Formula; Symmetry; lab value; Theory; Result
monoclinic Hg9S11Sr3Te; No. 5; -; HSE; calculated bandgap 1.74 eV
orthorhombic Co3Th; No. 63; -; r²SCAN; magnetization M 1.06 μB per atom
tetragonal Nb4S4V; No. 87; -; r²SCAN; mean atomic volume 16.7 Å³/atom
LaYRu4Si4; Cmmm; -; r²SCAN; K0 143 GPa
hexagonal B2Mg; -; formation enthalpy -55.66 kJ/mol (calorimetry); GGA-PBEsol; formation energy from the elements -0.13 eV atom⁻¹
calcite-type BInO3; -; -; HSE06 with spin-orbit coupling where it matters, at 300 K; electron density-of-states effective mass (HSE06) 0.47 m0
Sc2PbC; P63/mmc; -; r²SCAN; "calculated density 6.83 g/cc; energy relative to competing phases -70 meV/atom; cohesive energy per atom 5.37 eV atom⁻¹; total DOS at the Fermi energy 0.51 per eV per atom"
hexagonal Ag5Cu(11-21); No. 189; -; the study of adsorption in HSE06 (starting from r2SCAN's structures); HSE06 adsorption energy of CO -0.60 eV